Within r2SCAN meta-GGA, LuInGa2O6 (Cm) is found to have a formation energy of -2.46 eV/atom.
Experimentally, BaTiS3 (quasi-1D hexagonal, P63cm) has a band gap of 0.28 eV (optical absorption). Within HSE06 hybrid DFT, hexagonal barium titanium sulfide (BaTiS3) (P6_3mc) is found to have a calculated band gap of 0.63 eV.
Within r²SCAN+D4, rhombohedral BSe2Ta2 (R-3m) is found to have a density of 10.05 g/cm³, an energy above competing phases of 139 meV/atom and a states at Fermi level of 0.47 per eV per atom.
Within r2SCAN meta-GGA, NiAs-type IrSn (P6_3/mmc) is found to have a mean absorption of a small sphere in water from 700 to 1350 nm of 6.6 μm² per μm³ and a mean absorption of a small sphere in water from 400 to 700 nm of 19.7 μm² per μm³.
rhombohedral I6Na3Y (R3) was studied in r²SCAN+rVV10, where its net magnetic moment equals 0.00 μB/atom.
Within DFT (PBEsol), RbInH4 (I41/a) is found to have a formation energy of -0.07 eV/atom.
Within r2SCAN meta-GGA, monoclinic AsBiO3 (P2_1/m) is found to have an electronic permittivity by r2SCAN of 5.49.
triclinic Cl2NbO2 (P-1) was studied in r²SCAN+D4, where its volume equals 18.7 Å³/atom.
Within r2SCAN meta-GGA, YbZn (Cmcm) is found to have a formation energy of -0.31 eV/atom.
monoclinic AsCdSb8 (Cm) (NM calculation) was studied in r²SCAN+rVV10, where its formation energy equals 0.04 eV/atom.
trigonal Li5NpO6 (P3_112) was studied in r2SCAN meta-GGA, where its net magnetic moment equals 0.00 μB/atom.
Within r²SCAN+rVV10, averaged at 300 K, ZnIn2ZrS5 (P3m1) is found to have a mean hole mass of 0.71 mₑ.